PET-OMat-S (machine-learned potential) predicts that monoclinic chromium hafnium titanium nitride (Cr$_{2}$HfTiN$_{4}$) [P2/m] (remark: without LO-TO splitting) has a highest zone-center phonon frequency of 610 cm⁻¹.
Experimentally, unstrained ZnTe (F-43m) has a highest zone-centre phonon of 176.8 cm⁻¹ (inelastic neutron scattering at room temperature). MACE-MPA-0 (machine-learned potential) gives zinc telluride (ZnTe) (+3% equibiaxial strain in (001), other strain components zero) (remark: without LO-TO splitting) a highest zone-center phonon frequency of 147 cm⁻¹.
r2SCAN gives a 2D sheet of SeTeW (remark: without LO-TO splitting) a highest zone-center phonon frequency of 283 cm⁻¹.
PET-OMAD-S+D3(BJ) (machine-learned potential) predicts that trigonal ordered GaTe$_{0.25}$Se$_{0.75}$ [P$\bar{3}$m1] (P$\bar{3}$m1-type order, 17% pairs of dissimilar atoms) (remark: without LO-TO splitting) has a highest zone-center phonon frequency of 302 cm⁻¹.
When unstrained MgO (rocksalt, Fm-3m) is measured, the highest zone-centre phonon is 396.5 cm⁻¹ (single crystal, 295 K, infrared reflectance). PBE predicts that magnesium oxide (MgO) ((111) in-plane biaxial strain of +2.4%) (remark: without LO-TO splitting) has a highest zone-center phonon frequency of 335 cm⁻¹.
SevenNet-0 (machine-learned potential) predicts that double perovskite Ba$_{2}$CoO$_{6}$Re (remark: without LO-TO splitting) has a highest zone-center phonon frequency of 674 cm⁻¹.
In the lab, ZrO2 (monoclinic, P21/c) at ambient pressure shows a highest zone-centre phonon of 753 cm⁻¹ (powder, Raman spectroscopy). rigid-ion Morse (force field) predicts that cubic ZrO2 [Fm-3m] (at 6 GPa) (remark: without LO-TO splitting) has a highest zone-center phonon frequency of 735 cm⁻¹.
PBE predicts that a 2D sheet of chromium(III) chloride (CrCl$_{3}$) (+3% equibiaxial in-plane strain) (remark: without LO-TO splitting) has a highest zone-center phonon frequency of 352 cm⁻¹.
PBEsol predicts that ZrMg [P4/mmm] (on the lattice of PdMg) (remark: without LO-TO splitting) has a highest zone-center phonon frequency of 405 cm⁻¹.
MACE-MPA-0 (machine-learned potential) predicts that cubic intermetallic ZnPtAgGa [F$\bar{4}$3m] (remark: without LO-TO splitting) has a highest zone-center phonon frequency of 155 cm⁻¹.
PBEsol gives a 2D sheet of gallium(II) sulfide (GaS) (same cell size and shape as GaSe) (remark: without LO-TO splitting) a highest zone-center phonon frequency of 329 cm⁻¹.
PET-OMat-S (machine-learned potential) predicts that CeMg [Pm-3m] (+2.4% uniaxial strain along [001], other dimensions held) (remark: without LO-TO splitting) has a highest zone-center phonon frequency of 210 cm⁻¹.
PET-OMAD-S (machine-learned potential) predicts that tetragonal Br$_{3}$Cl$_{3}$Ge$_{2}$Rb$_{2}$ [P$\bar{4}$m2] (remark: without LO-TO splitting) has a highest zone-center phonon frequency of 199 cm⁻¹.
CHGNet 0.3.0 (machine-learned potential) predicts that C15 Al$_{2}$Ca [Fd$\bar{3}$m] (remark: without LO-TO splitting) has a highest zone-center phonon frequency of 304 cm⁻¹.
r2SCAN gives rhombohedral ordered Ga$_{0.5}$Al$_{0.5}$N [R3m] ((0001) in-plane biaxial strain of +3%) (remark: without LO-TO splitting) a highest zone-center phonon frequency of 709 cm⁻¹.
MACE-MPA-0 (machine-learned potential) gives tetragonal scandium tantalate (ScTaO$_{4}$) [P$\bar{4}$m2] (remark: without LO-TO splitting) a highest zone-center phonon frequency of 647 cm⁻¹.
PBEsol predicts that InFeO3 [Pm-3m] (remark: without LO-TO splitting) has a highest zone-center phonon frequency of 621 cm⁻¹.
LDA gives hexagonal zirconium selenide (ZrSe) [P6$_{3}$/mmc] (remark: without LO-TO splitting) a highest zone-center phonon frequency of 234 cm⁻¹.
PBE predicts that α-sodium aluminate ((0001) in-plane biaxial strain of -2.4%) (remark: without LO-TO splitting) has a highest zone-center phonon frequency of 684 cm⁻¹.
PET-MAD-S 1.6 (machine-learned potential) predicts that tetragonal AlAs$_{2}$Ga$_{2}$Sb [I$\bar{4}$m2] ((001) in-plane biaxial strain of +0.5%) (remark: without LO-TO splitting) has a highest zone-center phonon frequency of 358 cm⁻¹.
PBE+D3 predicts that trigonal ordered GaP$_{0.5}$As$_{0.5}$ [P3m1] (remark: without LO-TO splitting) has a highest zone-center phonon frequency of 354 cm⁻¹.
PET-OMat-S (machine-learned potential) gives Cu2In2Bi [P3m1] (remark: without LO-TO splitting) a highest zone-center phonon frequency of 155 cm⁻¹.
PBEsol gives a 2D sheet of ordered W$_{0.5}$Mo$_{0.5}$S$_{2}$ (uniaxially strained in-plane by +6%, normal to a shortest lattice vector) (remark: without LO-TO splitting) a highest zone-center phonon frequency of 447 cm⁻¹.
PET-MAD-S 1.6 (machine-learned potential) gives monoclinic intermetallic HfNbMo$_{2}$ [P2/m] (remark: without LO-TO splitting) a highest zone-center phonon frequency of 217 cm⁻¹.